Simulation summary

1. tetragonal W2GaSi3 (space group P4mm, No. 99), V_W[0] center (next to 4 Ga and 6 Si), 24-atom supercell, referenced to the pure elements: r²SCAN formation energy 3.1 eV
2. orthorhombic Ga3AlAs4 (space group Pmm2, No. 25), Si_Ga center (site 2 of 2), 1 out of 12: r²SCAN (remark: doubtful) substitution energy E_sub 1.9 eV
3. Pt5Se6Te4 (space group P-3m1), P substituting for Te (site 2 of 2), 1 in 12: BEEF-vdW D(E) averaged from about 0.4 eV below to about 0.4 eV above EF 0.353 states/eV per atom
4. L10 CoPt: HSE03 (remark: doubtful: it relaxed to a cell whose proportions differ from the given one's by over 8%) D(E) averaged from about 0.4 eV below to about 0.4 eV above EF 0.398 states/eV per atom, spin polarisation near the Fermi level -41.69 %, largest on-site spin moment 2.458 μ_B [measured: ordered moment 1.7 μB (for Co, on a powder)]
5. hexagonal LaAuSb (space group P63/mmc, No. 194), Pb_Sb center, 1 out of 12: r²SCAN (remark: doubtful) substitution energy E_sub 1.0 eV
6. monoclinic ScSbS3 (space group P21/m, No. 11), nanosheet, 2 monolayers: LDA ionization energy 5.9 eV
7. orthorhombic Y3Pt (100) surface (space group Pnma, No. 62), 10.5 Å thin film: GGA-PBEsol work function φ 2.7 eV
8. Rh3In (space group Pmmn), (001) surface, 9.5 Å film: HSE (remark: doubtful: it includes the strain energy of another functional's geometry) specific surface energy 1.7 J m-2
9. rhombohedral PdSnSe2 (11-20) surface (space group R-3m, No. 166), 3.9 Å thin film: PET-OMat-S (machine-learned potential) specific surface energy 0.2 J m-2
10. tetragonal YAgCu (110) surface (space group I4mm, No. 107), 12.5 Å thin film: LDA (VWN) (remark: doubtful: it includes the strain energy of another functional's geometry) specific surface energy 1.2 J m-2
11. tetragonal La2Si2O7 (space group P43212, No. 96): GGA-PBEsol elastic tensor component C44 14.23 GPa, highest phonon frequency at q = 0 for the cell used in the calculation 970.4 cm^-1, ν (Hill average) 0.375, isotropic aggregate VP 5.848 km/s, speed of sound (shear waves, polycrystal) 2.616 km/s, Debye temperature from elastic constants 366.9 K
12. trigonal CaPdSeO6 (space group P312, No. 149): HSE calculated direct band gap 3.632 eV, hole effective mass mh* harmonically averaged over directions 2.897 mₑ
13. TiNb3CN3 (space group Pm-3m), neutral Nb-on-Ti antisite, 32-atom cell, from the pure elements: SevenNet-l3i5 (machine-learned potential) formation energy 1.7 eV
14. orthorhombic Ti2C (space group Pnma, No. 62): HSE (remark: doubtful: it includes the strain energy of another functional's geometry) ΔHf -0.8 eV atom⁻¹
15. hexagonal TlBr (space group P63/mmc, No. 194), Zn_Tl center, 1 out of 18: r²SCAN calculated widest DOS gap near the Fermi level EF 1.289 eV, calculated E_gap (HOMO-LUMO) 0.657 eV [measured: undoped TlBr (CsCl type, Pm-3m): band gap 2.68 eV]
16. rhombohedral SnBiSe3 (space group R-3, No. 148): HSE06+D3(BJ) strong optical absorption onset E_onset at 10 μm⁻¹ 1.782 eV, reflectivity R(λ = 589 nm) 35.50 %, real part of the complex refractive index at 589 nm 3.801, extinction coefficient κ (λ = 589 nm) 0.722, real part of the complex refractive index at 193 nm 1.262, extinction coefficient κ (λ = 193 nm) 1.841
17. SrCaO4 (space group C2/m): HSE minimum atomic pair distance r_min 1.466 Å
18. tetragonal Mn2Pd3 (001) surface (space group I4/mmm, No. 139), 15.5 Å thin film: PBEsol+SOC (remark: not the ground state; doubtful: it includes the strain energy of another functional's geometry) specific surface energy 1.6 J m-2
19. Al5P4Sb (space group Cm): GGA-PBEsol (remark: without LO-TO splitting) highest-frequency Γ mode without LO–TO splitting 431 cm^-1
20. NiAl2O4 (space group I41/amd), Sc substituting for Ni, 1 in 4: PBEsol+DMFT maximum PM-phase persistent d-shell moment 1.947 μ_B, largest instantaneous d-shell moment m_inst 1.965 μ_B
21. monoclinic Mo2Re2S5Se3 (space group Pm, No. 6): HSE06+D3(BJ) average volume per atom 17 A^3/atom
22. chalcopyrite CuBSe2 (space group I-42d), I substituting for Se, 1 in 16: HSE (remark: doubtful) calculated widest DOS gap near the Fermi level EF 1.064 eV
23. monoclinic IrSnS4 (space group P2/m, No. 10), nanosheet, 1-layer: optB88-vdW (remark: doubtful: it includes the strain energy of another functional's geometry) ΔHf -0.4 eV atom⁻¹
24. monoclinic Sc6Sb2As3Te (space group C2/m, No. 12), Te_As[0] center (site 1 of 2), 36-atom host supercell: r²SCAN average outward displacement of the defect's nearest neighbors 0.160 Å, max. displacement of host atoms 0.184 Å